compound  symmetry  system  experiment  functional  remark  ionisation energy [eV]
(0001) alpha-Ga₂O₃ surface  R3̄c  6.7 Å thick film  -  PBE+D3(BJ)  -  7.28
InGaSSe  Cm  sheet, 1 layer  -  PBE+D3(BJ)  doubtful  5.99
alpha-SnSe  Pnma  sheet, 1 layer  SnSe (orthorhombic (GeS-type, Pnma)): ionisation energy 4.92 eV ((100) face, XPS secondary cut-off)  rev-vdW-DF2  -  4.48
stannite Cu2CdGeSe4  I-42m  (100) surface, 5.7 Å film  -  DFT (PBE)  -  5.05
(110) orthorhombic ordered Ge₀.₅Si₀.₅O₂ surface  C222₁  15.2 Å thick film  -  DFT (PBE)  -  8.24
In3P2Sb  I-4m2  (100) surface, 8.6 Å film  -  DFT (LDA)  -  4.89
hexagonal ordered In₀.₅Ga₀.₅Se  P6₃mc  freestanding sheet, 4L  -  LDA+SOC  doubtful  5.81
(010) monoclinic ordered Bi₂S₁.₅Te₁.₅ surface  Cm  6.3 Å thick film  -  DFT (r2SCAN)  doubtful: the cell's symmetry or starting geometry may have kept it from a lower structure  5.07
(001) α-cristobalite SiO₂ surface  -  7.0 Å thick film  SiO2 (amorphous): ionisation energy 9.4 eV  DFT (PBEsol)  -  8.07
In2GaSb3  Imm2  (010) surface, 20.7 Å film  -  PW91  -  4.33
(010) monoclinic SnGeSb₂Te₅ surface  Cm  12.4 Å thick film  -  DFT (LDA)  -  4.77
(110) theta-Al₂O₃ surface  -  8.6 Å thick film  -  PBE0@PBE  -  8.22
hexagonal BAs  P6₃/mmc  freestanding sheet, 3L  -  rVV10  -  5.04
(001) orthorhombic BiZn surface  Pbca  4.1 Å thick film  -  DFT (r2SCAN)  -  4.14
ZnSnO3  C2/m  (100) surface, 19.0 Å film  -  DFT (PBE)  -  6.09
In5P4Sb  I-4m2  (100) surface, 4.3 Å film  -  DFT (PBEsol)  -  4.72
r-BN  R3m  sheet, 4 layers  -  rev-vdW-DF2  doubtful  5.61
BaCl₂  -  (110) thin film, about 10 Å thick, with strontium in place of the outermost barium  -  DFT (PBE)  -  6.39
(110) tetragonal ordered Mg₀.₅Cd₀.₅O surface  P4/mmm  6.9 Å thick film  -  HSE06@PBE  -  5.39
(001) B1 CdS surface  -  10.8 Å thick film  CdS (P63mc): ionisation energy 7.21 eV  DFT (PBE)  -  5.14
(110) cubic K₂SiF₆ surface  -  11.5 Å thick film  -  DFT (PBE)  -  8.10
(010) orthorhombic AlIn₂P₂As surface  Imm2  12.4 Å thick film  -  rev-vdW-DF2  -  5.34
(110) zinc-blende AlAs surface  -  8.0 Å thick film  AlAs (F-43m): ionisation energy 6 eV  revPBE+D3(BJ)  -  5.27
(112̄0) rhombohedral ordered Mg₀.₅Zn₀.₅O surface  R3m  8.1 Å thick film  -  PBE+D3(BJ)  -  5.21
Sn₃S₄Se₂  -  neutral V_Sn (next to 3 S and 3 Se) in a sheet, 27-atom supercell  -  HSE06@PBE  doubtful  6.02
SnO₂  -  (001) thin film, about 8 Å thick, with selenium in place of the outermost oxygen  -  DFT (PBEsol)  -  5.94
(112̄0) w-InN surface  -  7.0 Å thick film  -  PBE+D4  -  5.31
(112̄0) trigonal ordered Hg₀.₂₅Zn₀.₇₅S surface  P3m1  5.8 Å thick film  -  PBE+D3(BJ)  -  6.05
InAs  -  (110) thin film, thickness: approx. 11 Å  -  PBE0@PBE  -  5.55
CdCl2-type CoCl₂  R3̄m  freestanding sheet, 1L  -  HSE03  -  8.11
(010) orthorhombic GaIn₂P₂As surface  Imm2  12.2 Å thick film  -  DFT (LDA)  -  5.13
CrOBr  -  freestanding sheet  -  DFT (LDA)  -  4.95